DFT results

* MnCo3 (space group P63/mmc, no. 194), biaxial ε_∥ = -2%, (0001) plane: DFT-PBEsol magnetization M 0.46 μB/atom; vs measured: unstrained Co0.75Mn0.25 (alloy, Fm-3m): saturation moment per atom 0.5 μB (magnetisation)
* Pr2Zr2O5S2 (space group I4/mmm, no. 139), biaxial ε_∥ = +3%, (001) plane: DFT-PBEsol magnetization M 0.36 μB/atom
* TiFe3Al2 (space group P4/mmm, no. 123), -3.6% (001) biaxial strain, out-of-plane dimension fixed: MN15-L magnetization M 0.34 μB/atom
* Pt4CoRhCu8 (space group P2/m, no. 10): DFT-r2SCAN magnetization M 0.19 μB/atom